When unstrained ZnSiP2 (I-42d) is measured, the smallest direct gap is 3.03 eV (80 K, thermoreflection). zinc silicon phosphide [No. 122] (on the lattice of ZnGeP2) was studied in HSEsol, where its theoretical lowest direct bandgap equals 2.184 eV.
RhNiAl₂ [No. 12] was studied in PET-OMat-S (machine-learned potential), where its volume per atom equals 13.5 Å3/atom.
Within PBE+D3, rutile SnO2 [P42/mnm] (-1% biaxial strain in the (001) plane) is found to have a total energy per atom referenced to zero strain of 2.109 meV per atom and a ⟨σ_∥⟩ (tension positive) of -2.695 GPa.
Hf2TiO6 [Immm] was studied in r²SCAN, where its lowest optical phonon frequency at Γ (imaginary shown as negative) equals -173.1 cm^-1.
Within vdW-DF-cx, ZrPt₃Si₃Ge [No. 6] (+2% biaxial strain in the (001) plane) is found to have a theoretical electronic band gap of 0.00 eV.
perovskite-type RbNbO3 [Amm2] was studied in GW (G0W0@PBE), where its theoretical lowest direct bandgap equals 4.362 eV.
Within PBE+D3(BJ), InB₃N₃As [No. 25] is found to have a density of 2.939 g/cm^3, a mean NN distance of 1.556 angstrom, an a-axis length of 2.610 angstrom, a b-axis lattice constant of 6.810 angstrom, a lattice constant c of 8.401 angstrom and a mean distance between the In site and its first-shell neighbors of 2.212 angstrom.
Cr2P [I41/amd] (on the lattice of Mo2P) was studied in revPBE, where its DOS within ~0.2 eV of E_F equals 0.726 states/eV per atom, its spin polarization P close to the Fermi level equals 31.88 % and its max. atomic spin moment m_s equals 3.033 μ_B.
GeSi5 [Imm2] (+3% uniaxial strain along [001], other dimensions held) was studied in GFN1-xTB (tight binding), where its total energy per atom referenced to zero strain equals 7.513 meV per atom and its uniaxial normal stress (compression negative) equals 3.499 GPa.
AgAu₃O₂ [No. 166] (+1.5% biaxial strain in the (0001) plane) was studied in HSE06@PBE, where its theoretical lowest direct bandgap equals 1.917 eV.
When RuTe2 (Pa-3) is measured, the highest zone-centre phonon is 247 cm⁻¹ (single crystal, 80 K, far-infrared reflectance peak). Within PBE, marcasite-type ruthenium ditelluride [No. 58] (remark: without LO-TO splitting) is found to have a highest optical phonon frequency at Γ of 228 cm^-1.
Within r²SCAN, NaLaZr2O6 [P4/mmm] (remark: doubtful) is found to have an electron effective mass of 0.62 m₀.
Within MS2, CoAg₂Al₅ [No. 164] (+1.6% uniaxial strain along [0001]) is found to have a DOS within ~0.2 eV of E_F of 0.377 states/eV per atom, a spin polarization P close to the Fermi level of -16.10 % and a max. atomic spin moment m_s of 1.137 μ_B.
Within PET-MAD-S 1.6 (machine-learned potential), Rb2PbCdCl6 [P4/mmm] is found to have a heat of formation of -1.72 eV/atom.
Within PBE, NbTaN2 [P-6m2] (-1.5% biaxial strain in the (0001) plane) is found to have an out-of-plane strain ε_⊥ for the (0001) orientation of 0.822 %.
beryllium oxide [No. 216] was studied in PW91 (remark: doubtful: it includes the strain energy of another functional's geometry), where its energy relative to wurtzite equals 5.66 meV per atom.
A two-dimensional crystal of SnSSe (+1.5% biaxial strain in its plane) was studied in PBE (remark: doubtful), where its CBM depth below vacuum equals 5.19 eV.
NbWSSe₃ [No. 156] was studied in PBE+D3(BJ), where its density equals 7.616 g/cm^3, its mean NN distance equals 2.522 angstrom, its a-axis length equals 3.312 angstrom, its lattice constant c equals 12.52 angstrom and its ⟨d⟩ from the Nb site to its 6 NNs equals 2.574 angstrom.
IGZO [No. 160] (+1.6% biaxial strain in the (0001) plane, other dimensions held) was studied in RPBE (remark: doubtful), where its hole conductivity effective mass (directional harmonic mean) equals 1.096 m₀.
Within GFN1-xTB (tight binding), TaW3S8 [Pmm2] (-1% biaxial strain in the (010) plane) is found to have a DOS within ~0.4 eV of E_F of 0.351 states/eV per atom, a total energy per atom referenced to zero strain of 2.406 meV per atom and a ⟨σ_∥⟩ (tension positive) of -2.362 GPa.
Ta2GaAl [Pmmm] (-2.25% biaxial strain in the (001) plane) was studied in LDA, where its theoretical electronic band gap equals 0.00 eV.
ordered Hg₀.₅Zn₀.₅S [No. 156] was studied in PET-OMAD-S+D3(BJ) (machine-learned potential), where its lowest optical phonon frequency at Γ (imaginary shown as negative) equals 35.43 cm^-1.
Within LDA, Fe3CoB2 [Fmm2] (-1.6% biaxial strain in the (010) plane) is found to have a volume per atom of 8.1 Å3/atom.
Within GW (G0W0@LDA), ordered In₀.₅Al₀.₅P₀.₅Sb₀.₅ [No. 25] (-3% uniaxial strain along [001]) is found to have a theoretical electronic band gap of 0.63 eV.
ordered Zr₀.₅Ti₀.₅CoBi [No. 115] was studied in BLYP (remark: doubtful), where its average high-frequency dielectric constant equals 23.56 and its long-wavelength index of refraction (isotropic average) equals 4.854.
Within RPBE, LaFePtSn2 [I-4m2] is found to have a DOS within ~0.2 eV of E_F of 0.901 states/eV per atom, a spin polarization P close to the Fermi level of -46.33 % and a max. atomic spin moment m_s of 2.645 μ_B.
ordered W₀.₅Mo₀.₅O₃ [No. 99] was studied in r²SCAN, where its volume per atom equals 14.1 Å3/atom.
Within PBE, Ti2GeSi3 [C222] (-1.2% uniaxial strain along [001]) is found to have a distance from Ge to its farthest first-shell neighbor of 2.823 angstrom and a mean transverse normal strain of 0.088 %.
Within MEAM (force field), MnFe₇ [No. 65] (-0.5% biaxial strain in the (010) plane) is found to have a volume per atom of 11.7 Å3/atom.
Experiment gives TiO2 (C2/m) a = 12.197, b = 3.754, c = 6.535 Å (on the paper's own axes) and a density of 3.73 g/cm³ (TiO2(B), monoclinic). titanium dioxide(B) [No. 12] was studied in PBEsol, where its a-axis length equals 12.16 angstrom, its b-axis lattice constant equals 3.730 angstrom, its lattice constant c equals 6.533 angstrom, its density equals 3.743 g/cm^3, its mean NN distance equals 1.849 angstrom and its lattice angle β of the conventional cell equals 107.0 deg.
TiNi₁₅Al₄ [No. 123] (-0.75% biaxial strain in the (110) plane) was studied in PBEsol, where its theoretical electronic band gap equals 0.00 eV.
rhombohedral rubidium germanium iodide was studied in HSE06@PBE, where its theoretical electronic band gap equals 1.25 eV.